DFT results

HSE06 gives Cu₂BaTe₂ (space group Pnma) an a of 10.23 Å, a length of lattice vector b of 4.469 Å, a lattice constant c of 11.49 Å, a density of 6.572 g/cm^3, an average nearest-neighbour interatomic distance of 2.794 Å and a smallest interatomic separation of 2.623 Å. Experiment gives it a = 10.124, b = 4.458, c = 11.464 Å (powder X-ray diffraction, on the paper's own axes).

PBEsol predicts that Cr₃Cu₂SbSe₈ (space group R3̄m) has an electronic DOS in a window of about ±0.4 eV centered on the Fermi energy of 0.385 states/eV per atom, a spin polarization around the Fermi energy of 39.06 % and a largest single-site spin moment (m_max) of 2.717 Bohr magnetons.

HSE06 predicts that the (100) surface of Y4CuIn (space group P21/m) (10.4 Å film) has an E_vac − E_F of 3.20 eV.

HSE06 gives rubidium replacing cesium in PdCs₂I₂Cl₄ (space group I4/mmm) (substitution level 1/8) (remark: doubtful: it includes the strain energy of another functional's geometry) a substitution energy E_sub of 0.22 eV.